DFT results

We ran PBE on C₂GaV in #186 and found that its electron effective mass m* is 0.80 m_e.
When SnGeSi2O8 in P3 (+2.4% biaxial strain in the (0001) plane) is calculated with PBE, the electron effective mass m* is 0.66 m_e.
We ran rVV10 on otavite (cadmium carbonate) in R$\bar{3}$c, rhombohedral (+3% (0001) biaxial strain) and found that its electron effective mass m* is 0.50 m_e.
When α-bismuth ferrite (+2.4% (0001) biaxial strain) is calculated with PBEsol (remark: doubtful), the electron effective mass m* is 4.10 m_e.
We ran PBE on MgZn4S5 in I-4m2 and found that its electron effective mass m* is 0.19 m_e.
We ran PBE on AlIn$_{2}$Sc$_{2}$N$_{5}$ in Imm2, orthorhombic ([100], [010] shear strain component = +6.75%) and found that its electron effective mass m* is 0.17 m_e.
We ran LDA on HfGeO$_{4}$ (hafnium germanate) in Cmmm, orthorhombic (+1% (001) biaxial strain) and found that its electron effective mass m* is 0.36 m_e.
We ran PBEsol on ZrGeSiO$_{6}$ in P2, monoclinic and found that its electron effective mass m* is 0.74 m_e.
We ran optB88-vdW on ordered MoTe$_{0.5}$S$_{1.5}$ in Cm, monoclinic (remark: doubtful) and found that its electron effective mass m* is 0.58 m_e.
When defect chalcopyrite cadmium gallium selenide in I$\bar{4}$, tetragonal (-0.5% (001) biaxial strain) is calculated with revTPSS, the electron effective mass m* is 0.15 m_e. In experiments on unstrained CdGa2Se4 (I-4), the electron mass is 0.14 m_e (single crystal, 13 K, analysis of measured exciton spectra).
When Be$_{3}$HgCdSe$_{5}$ in Imm2, orthorhombic (ε_[100] = -2.4%, uniaxial) is calculated with PBE, the electron effective mass m* is 0.14 m_e.
We ran LDA on MgZn3O4 in Pm (+4.5% shear strain between [100] and [001]) and found that its electron effective mass m* is 0.20 m_e.